| compound | symmetry | case | method | result | experiment |
|---|---|---|---|---|---|
| Sb3InO4S2 | Amm2 | at 8 GPa | MACE-MPA-0 (machine-learned potential) | volume per atom 15 A^3/atom | - |
| monoclinic BeCd₂ZnSe₄ | No. 6 | (100) plane strained biaxially by -0.75% | PBE0@PBE | calculated VBM–CBM gap 2.5 eV | - |
| hexagonal gadolinium oxysulphide | No. 164 | - | DFT (PBE) | largest atomic spin magnetic moment 6.772 μB | ordered moment 6.78 μB (powder, for Gd, 1.8 K, magnetisation plateau above 12 T) |
| orthorhombic TaV₃O₈ | No. 47 | - | DFT (LDA) | net magnetic moment μ 0.3 μB/atom | - |